Simulation summary

In experiments on Ba2InO6Re (Fm-3m), a = 8.258 Å. We ran GGA-PBE on Ba2InO6Re [Fm-3m] and found that its a-axis lattice constant is 8.318 Å, its ρ is 7.751 g/cm3 and its mean nearest-neighbor separation is 2.197 Å. We ran GGA-PBEsol on Ag2AlGaO4 [C2/m] (P = 10 GPa) and found that its a-axis lattice constant is 11.57 Å, its b is 2.846 Å, its c-axis length is 4.976 Å, its ρ is 7.638 g/cm3, its mean nearest-neighbor separation is 2.037 Å and its shortest O–neighbor distance in the first coordination shell is 1.900 Å. When HfO2 (tetragonal, P42/nmc) is measured, the density is 10.01 g/cm³ (theoretical density). We ran GGA-PBE on polar orthorhombic hafnium(IV) oxide [Pca2_1] and found that its a-axis lattice constant is 5.268 Å, its b is 5.048 Å, its c-axis length is 5.079 Å, its ρ is 10.35 g/cm3, its mean nearest-neighbor separation is 2.068 Å and its shortest distance between hafnium and a neighbouring atom is 2.039 Å. We ran GGA-PBE on zinc silicon nitride [P2_1/c] (biaxial ε∥ = -1.5%, (001) plane) and found that its a-axis lattice constant is 5.293 Å, its b is 6.178 Å, its c-axis length is 5.362 Å, its ρ is 4.606 g/cm3, its mean nearest-neighbor separation is 1.811 Å and its shortest Zn–neighbor distance in the first coordination shell is 1.968 Å. When NiPt3Si4 [Pm] (biaxial ε∥ = +3%, (100) plane) is calculated with GGA-PBE, the a-axis lattice constant is 5.366 Å, the b is 3.676 Å, the c-axis length is 6.126 Å, the ρ is 10.39 g/cm3, the mean nearest-neighbor separation is 2.413 Å and the shortest Ni–neighbor distance in the first coordination shell is 2.400 Å. When Cd3PSb [Pmm2] (biaxial ε∥ = +0.5%, (001) plane) is calculated with GGA-PBEsol, the a-axis lattice constant is 4.315 Å, the b is 4.570 Å, the c-axis length is 6.674 Å, the ρ is 6.183 g/cm3, the mean nearest-neighbor separation is 2.713 Å and the shortest Cd–neighbor distance in the first coordination shell is 2.649 Å. We ran rev-vdW-DF2 on C2Ge2Si3Sn [P3m1] and found that its a-axis lattice constant is 3.168 Å, its c-axis length is 14.85 Å, its ρ is 4.789 g/cm3 and its mean nearest-neighbor separation is 2.148 Å. We ran r2SCAN+D3(BJ) on In3GaTe2S2 [P3m1] (+0.75% biaxial strain in the (0001) plane) and found that its a-axis lattice constant is 4.064 Å, its c-axis length is 16.79 Å, its ρ is 5.070 g/cm3, its mean nearest-neighbor separation is 2.643 Å, its shortest In–neighbor distance in the first coordination shell is 2.573 Å and its distance from indium to the furthest atom in its first coordination sphere is 2.787 Å.